Computed values

With DFT-r2SCAN, we obtain for La<sub>4</sub>Cu<sub>6</sub>MnS<sub>10</sub> [No. 2] a highest mode slope of 6.3 cm-1/GPa, a highest mode Gruneisen parameter of 1.46, a least Gruneisen parameter of modes from 50 cm-1 of 1.0 and a bulk modulus of 78 GPa. Calculations on lanthanum zirconate (La<sub>2</sub>Zr<sub>2</sub>O<sub>7</sub>) [No. 12] (at 300 K) with DFT-r2SCAN yield a lattice thermal conductivity of 5.0 W/(m K), an isotopically pure lattice thermal conductivity of 5.0 W/(m K), a lattice thermal conductivity in 100 nm grains of 3.5 W/(m K), a lattice thermal diffusivity of 2.7 mm²/s, an isochoric heat capacity of 1.84 MJ/(m³ K) and a heat capacity weighted anharmonic linewidth percent of frequency of 2.9. When La2Zr2O7 (pyrochlore, Fd-3m) is measured, the thermal conductivity is 1.6 W/(m K) (approximate). Calculations on Ba<sub>3</sub>Sr<sub>2</sub>CaS<sub>6</sub> [No. 12] with r2SCAN and r2SCAN+rVV10 yield a highest polar longitudinal frequency of 287 cm-1. Calculations on Ag(AsF<sub>6</sub>)F [No. 62] with r2SCAN and HSE06 (remark: has imaginary modes) yield a static permittivity of 4.7. With HSE06 with spin–orbit coupling, we obtain for holes in In7GeIrO8 [F-43m] a Seebeck coefficient at 900 K (doping 1e+18 per cm³) of 690 μV/K, a Seebeck coefficient at 900 K (doping 1e+19 per cm³) of 619 μV/K, a Seebeck coefficient at 900 K (doping 1e+20 per cm³) of 421 μV/K and a Seebeck coefficient at 900 K (doping 1e+21 per cm³) of 220 μV/K. With DFT-r2SCAN, we obtain for marcasite-type osmium diphosphide a nearest neighbours (P–P) of 2.24 Å and a nearest neighbours (Os–P) of 2.36 Å. Calculations on bismuth niobate (BiNbO<sub>4</sub>) [No. 15] (at 300 K) with DFT-r2SCAN yield a cubic forces at classical thermal displacements percent of harmonic of 14, a four phonon percent of heat carrying phonons scattering of 17 and a tunnelling percent of conductivity of 37. With DFT-r2SCAN, we obtain for YCu2Si2 [I4/mmm] a highest phonon frequency of 448 cm-1, a mean phonon frequency of 219 cm-1, a Debye temperature of the mean phonon frequency of 419 K, a widest phonon gap of 104 cm-1, a zero point energy of 40.7 meV/atom and an isochoric specific heat at 298 K of 0.412 J/(g K). Calculations on Li<sub>2</sub>MgSi [No. 215] with DFT-r2SCAN yield an electronic permittivity of 14.6, an ionic permittivity of 12.2, a refractive index of 3.82, a birefringence of 0.000, a reflectance below the gap of 0.342 and an electronic polarisability of 12.5 Å³ per formula unit. With DFT-r2SCAN, we obtain for C49 TiSi2 [Cmcm] a rms displacement along one axis at 0 K (Ti) of 0.038 Å and a rms displacement along one axis at 0 K (Si) of 0.047 Å. Calculations on CaFeP2O7 [P-1] (at 300 K) with r2SCAN+U yield a lattice thermal conductivity of 1.6 W/(m K), an isotopically pure lattice thermal conductivity of 1.6 W/(m K), a lattice thermal conductivity in 100 nm grains of 1.5 W/(m K), a lattice thermal diffusivity of 0.68 mm²/s, an isochoric heat capacity of 2.38 MJ/(m³ K) and a heat capacity weighted anharmonic linewidth percent of frequency of 4.6. Calculations on purple gold (AuAl<sub>2</sub>) with DFT-r2SCAN yield a volume of 18.1 Å³/atom. As measured, it has a volume of 18.00 Å³/atom (diffraction). With DFT-r2SCAN, we obtain for ZrPtAl [No. 189] a phonon-limited resistivity at 300 K of 61.0 μΩ cm. With r2SCAN+rVV10, we obtain for pyrite-type CdSe<sub>2</sub> [No. 205] an energy of formation of -0.47 eV/atom. With r2SCAN with spin–orbit coupling, we obtain for holes in MgCd2Te3 [Cc] a Seebeck coefficient at 600 K (doping 1e+18 per cm³) of 594 μV/K, a Seebeck coefficient at 600 K (doping 1e+19 per cm³) of 396 μV/K, a Seebeck coefficient at 600 K (doping 1e+20 per cm³) of 208 μV/K and a Seebeck coefficient at 600 K (doping 1e+21 per cm³) of 70 μV/K. With DFT-r2SCAN, we obtain for CuSnSbS4 [Imma] a vibrational free energy (50 K) of 31 meV/atom, a vibrational free energy (100 K) of 27 meV/atom, a vibrational free energy (200 K) of 7 meV/atom, a vibrational free energy (298 K) of -23 meV/atom, a vibrational free energy (600 K) of -159 meV/atom and a vibrational free energy (1000 K) of -399 meV/atom.